First-principles data

Within PET-OMAD-S (machine-learned potential), marshite (CuI) is found to have a volume of 26.4 Å³/atom. In the lab, CuI (F-43m) shows a volume of 27.74 Å³/atom (diffraction).
Within GGA-PBEsol, SnSi3 (Fmm2) is found to have a volume of 24.5 Å³/atom.